Simulation summary

With HISS, we obtain for a sheet of Pd2S3 in Pmmn (1 layer) a calculated band gap of 1.95 eV.
Calculations on the (110) surface of La3AuZn2 in P4/mmm (5.3 Å film) with HSE06 yield a calculated band gap of 0.00 eV.
Calculations on HfZr5In4 in P4/mmm with HISS yield a calculated band gap of 0.00 eV.
Calculations on the (001) surface of SrMoO4 in P21/c (10.5 Å film) with HSE06 yield a calculated band gap of 5.65 eV.
With HSE06, we obtain for a (112̄0) slab of Cd₃Hg₂STe₄ in R3m (6.8-Å-thick slab) a calculated band gap of 1.92 eV.
With HSE06, we obtain for a (110) slab of Pd₅Ag₄Zn in P4/mmm (4.0-Å-thick slab) a calculated band gap of 0.00 eV.
Calculations on InAl₂As₃ in Cm with HSE06 yield a calculated band gap of 1.89 eV.
With HSE06, we obtain for a (110) slab of Pb₂SeO₄F₂ in C2/c (8.7-Å-thick slab) a calculated band gap of 5.09 eV.
Calculations on a (010)-oriented slab of Ir₂Pt (ca. 12 Å thick, outermost iridium exchanged for cobalt) with HSEsol yield a calculated band gap of 0.00 eV.
With B3PW91, we obtain for ordered In₀.₇₅Al₀.₂₅As in Amm2 a calculated band gap of 1.17 eV.
Calculations on a (110)-oriented slab of MgPd₂Cu (roughly 11 angstroms thick) with r2SCAN yield a calculated band gap of 0.00 eV.
Calculations on a (101) slab of Ti₆CBi₂ in I4/mmm (9.7-Å-thick slab) with PBEsol yield a calculated band gap of 0.00 eV.
With HSE06, we obtain for the (11-20) surface of MgPt2Zn2Ga2 in R-3m (4.3 Å film) a calculated band gap of 0.00 eV.
With r2SCAN, we obtain for a (100) slab of Bi₂Te₂Se in P2₁/m (12.3-Å-thick slab) a calculated band gap of 0.69 eV. In experiments on bulk Bi2Te2Se (kawazulite, rhombohedral tetradymite-type, R-3m), the band gap is 0.3 eV (single crystal, 295 K, infrared reflectance with Kramers-Kronig analysis).
Calculations on a (100) slab of Sc₂ZnAl₂ in P4/mbm (13.1-Å-thick slab) with HSE06 yield a calculated band gap of 0.00 eV.
Calculations on a (110) slab of In₄HgSe₃ in Pmn2₁ (12.0-Å-thick slab) with HSE06 yield a calculated band gap of 0.72 eV.
Calculations on the (0001) surface of Fe2Al in P-3m1 (5.1 Å film) with HSE06 yield a calculated band gap of 0.00 eV.
With HISS, we obtain for Sr2InNbO6 in P21/c a calculated band gap of 6.19 eV.
Calculations on the (010) surface of Cd2HgTe3 in Imm2 (13.8 Å film) with HSE06 yield a calculated band gap of 1.49 eV.
Calculations on a (110) slab of WIr₂Al in P4/mmm (4.0-Å-thick slab) with HSE12s+SOC yield a calculated band gap of 0.00 eV.
Calculations on a (0001)-oriented slab of CrPd₃Cu₃ (≈11-Å-thick layer with the outermost Cr substituted by Ti, indices in the ordered crystal's lattice basis) with r2SCAN yield a calculated band gap of 0.00 eV.
Calculations on TiNb₃C₂P₂ in P3m1 with HSE12s yield a calculated band gap of 0.00 eV.
Calculations on the (100) surface of ScHfSn in P4/nmm (10.5 Å film) with HSE06 yield a calculated band gap of 0.00 eV.
Calculations on TiRuRhIn in F4̄3m with r2SCAN+SOC yield a calculated band gap of 0.00 eV.
With r2SCAN, we obtain for a (100) slab of Fe₂ZnAl in I4̄m2 (7.2-Å-thick slab) a calculated band gap of 0.00 eV.
With HSE06, we obtain for HfTiNi₂Si₂ in P4̄m2 a calculated band gap of 1.00 eV.
With HSE12, we obtain for a (010) slab of Bi₂SSe₂ in Pnma (8.1-Å-thick slab) a calculated band gap of 2.53 eV.
Calculations on a (110) slab of Hf₂Zn₂Ga in Cmmm (8.0-Å-thick slab) with r2SCAN yield a calculated band gap of 0.00 eV.
Calculations on a (100) slab of Hf₈C₂N₃ in C2/m (10.5-Å-thick slab) with HSE06 yield a calculated band gap of 0.00 eV.
With HSE06, we obtain for a (110)-oriented slab of TaNiGa (ca. 12 Å thick, outermost gallium exchanged for aluminum) a calculated band gap of 0.00 eV.
With HSE06, we obtain for the (100) surface of V7Ru in I4/mmm (4.2 Å film) a calculated band gap of 0.00 eV.
Calculations on a sheet of PbI2 in P3m1 (3 layers) with r2SCAN+rVV10 yield a calculated band gap of 2.73 eV. As measured, PbI2 (R-3m) has a band gap of 2.98 eV (film, 1 layer, scanning tunnelling spectroscopy).